DFT results

| Crystal | Symmetry | System | Theory | Electron effective mass m* [m_0] | experimental value |
|---|---|---|---|---|---|
| CuAlAsI | Pmm2 | - | r2SCAN | 0.25 | - |
| Ca3GeTe4 | R3m | - | r2SCAN | 0.33 | - |
| Pb2MgWO6 | Fm-3m | - | r2SCAN | 1.23 | - |
| BaCdSe2 | P3m1 | - | r2SCAN+rVV10 | 0.20 | - |
| beta-Mg3As2 | P-3m1 | - | r2SCAN+rVV10 | 0.32 | - |
| Ag2BeGeTe4 | I-4 | - | r2SCAN+rVV10 | 0.28 | - |
| Cu3TeI | Pmm2 | - | r2SCAN+rVV10 | 0.21 | - |
| SrLa2H4O2 | I4/mmm | - | r2SCAN | 1.76 | - |
| cubic SrTiO3 | Pm-3m | - | r2SCAN | 0.69 | electron mass = 1.5 mₑ (a cyclotron mass, at a low temperature, by quantum oscillations, on electron-doped single crystals) |
| CrCl2 | Pnnm | - | r2SCAN+rVV10 | 3.93 | - |
| LiInSeS | Pmm2 | - | r2SCAN | 0.23 | - |
| monoclinic Cu2GeS3 | Cc | - | r2SCAN+rVV10 | 0.16 | - |
| CaIn2N2 | P63/mmc | carriers: both | HSE06 with spin-orbit coupling where it matters | 0.16 | - |
| SiS2 | P-4m2 | - | r2SCAN | 0.45 | - |
| CaMgGe2O6 | C2/c | - | r2SCAN | 0.41 | - |
| K2Zr(BO3)2 | R-3m | - | r2SCAN | 1.15 | - |
| K2O2 | Immm | - | r2SCAN | 0.81 | - |
| PbLa2Se4 | I-42d | - | r2SCAN+rVV10 | 0.51 | - |
| InSiHS | P-3m1 | - | r2SCAN+rVV10 | 0.38 | - |
| RhBr3 | C2/m | - | r2SCAN+rVV10 | 1.42 | - |
| Ba2YAuO6 | Fm-3m | - | r2SCAN | 0.56 | - |
| TlCaYSe3 | Imm2 | - | r2SCAN+rVV10 | 0.74 | - |
| ZrPdSn | F-43m | - | r2SCAN | 0.58 | - |
| Cd5Se4I2 | Pm | - | r2SCAN | 0.17 | - |